Simulation summary

Within PBEsol, KHBrI [P1] is found to have a maximum zone-centre vibrational frequency of the computational cell of 1554 1/cm.
Cs2P2S5O [Imm2] was studied in r2SCAN, where its average volume per atom equals 31.0 Å^3/atom.
NbRh5 [Cmmm] was studied in HSE06, where its D(E) averaged from about 0.2 eV below to about 0.2 eV above EF equals 0.496 states/eV per atom, its Voigt–Reuss–Hill shear modulus equals 158.9 GPa, its Young's modulus (Voigt–Reuss–Hill average) equals 400.9 GPa, its Poisson's ratio from the Hill-averaged bulk and shear moduli equals 0.262, its aggregate compressional wave velocity VP equals 6.409 km s⁻¹ and its transverse acoustic velocity vT in polycrystalline form equals 3.642 km s⁻¹.
AgYScAl [F-43m] (on the lattice of MgYScAl) was studied in HISS, where its D(E) averaged from about 0.2 eV below to about 0.2 eV above EF equals 0.440 states/eV per atom and its mean Fermi velocity ⟨vF⟩ equals 4.619 10⁵ m/s.
Nb2IrCu [P4/mmm] (on the lattice of Nb2IrPd) was studied in PBEsol, where its electrical resistivity at 300 K equals 26.9 μΩ cm.
BeHgCdTe₃ [Imm2] was studied in PBEsol, where its average volume per atom equals 29.8 Å^3/atom.
Pb6CdSe7 [I4/mmm] (-0.5% biaxial strain in the (110) plane) was studied in PBEsol, where its average volume per atom equals 27.4 Å^3/atom.
TiRu₅Si₄ [P4/mmm] was studied in WC, where its ΔEf equals -0.71 eV per atom.
CdCoNiPb [F-43m] (on the lattice of CdRhNiPb) was studied in r2SCAN, where its D(E) averaged from about 0.2 eV below to about 0.2 eV above EF equals 0.387 states/eV per atom, its mean Fermi velocity ⟨vF⟩ equals 5.961 10⁵ m/s, its spin polarisation of the electronic states near the Fermi level equals -22.54 % and its maximum site-projected spin moment equals 1.675 Bohr magnetons.
Within HISS+SOC, L12 Pt3Sn [Pm-3m] (+1% biaxial strain in the (111) plane) is found to have a lowest zone-center optical phonon frequency (negative if imaginary) of 92.95 1/cm.
Mo₂PtRh [I4/mmm] was studied in PBEsol, where its average volume per atom equals 14.6 Å^3/atom.
Within MACE-MPA-0 (machine-learned potential), AlRuAs [P4/nmm] is found to have a C44 of 42.63 GPa, a Poisson's ratio from the Hill-averaged bulk and shear moduli of 0.269, an aggregate compressional wave velocity VP of 5.304 km s⁻¹, a transverse acoustic velocity vT in polycrystalline form of 2.984 km s⁻¹ and a θD from elastic constants of 390.1 K.
BaSrMgMoO₆ [F4̄3m] was studied in PET-MAD-S 1.6 (machine-learned potential), where its average volume per atom equals 12.8 Å^3/atom.
Within r2SCAN, NbPt₃Zn₂ [P4/mmm] is found to have a lattice constant a of 2.848 angstrom, a lattice parameter c of 10.98 angstrom, a mass per unit volume of 15.09 g/cm^3, an average nearest-neighbour interatomic distance of 2.695 angstrom and an average distance between Nb and its 12 nearest neighbours of 2.826 angstrom.
MgCdO2 [R3m] was studied in r2SCAN, where its electron band mass equals 0.24 m_0.
Sr₂Pd [Fm3̄m] was studied in MACE-MPA-0 (machine-learned potential), where its bulk modulus equals 25 GPa.
BaSr₃Pd [Pm3̄m] was studied in WC (remark: doubtful), where its D(E) averaged from about 0.2 eV below to about 0.2 eV above EF equals 0.836 states/eV per atom.
Within PBEsol, Y3Co2Ga [P4/mmm] (-0.75% biaxial strain in the (001) plane) (remark: without LO-TO splitting) is found to have a highest phonon wavenumber at q = 0 (without LO–TO splitting) of 200 1/cm.
Within MS2, Co₂ZnSi [Cmmm] is found to have a D(E) averaged from about 0.4 eV below to about 0.4 eV above EF of 0.474 states/eV per atom.
W₂Nb [Cmmm] (using the W₂Re cell parameters) was studied in HSE06, where its computed band-gap energy equals 0.00 eV.
Within PBEsol, Ca2HgNAs [P4/mmm] (remark: without LO-TO splitting) is found to have a highest phonon wavenumber at q = 0 (without LO–TO splitting) of 527 1/cm.
Mg2LaNbO6 [I4/m] was studied in PBEsol (remark: doubtful), where its directionally averaged hole effective mass (harmonic mean) equals 1.323 m_0.
Within r2SCAN, ZnCd₂Al₃Bi₃Se₃ [Cm] (using the ZnCd₂Al₃Bi₃Te₃ cell parameters) is found to have an average nearest-neighbour interatomic distance of 2.637 angstrom and a mean distance between the selenium site and the 4 closest atoms of 2.710 angstrom.
Within HSE06, TiSb₂ (titanium diantimonide) [I4/mmm] is found to have an average volume per atom of 20.9 Å^3/atom. In the lab, TiSb2 (I4/mcm) shows a volume of 21.42 Å³/atom (293 K, diffraction).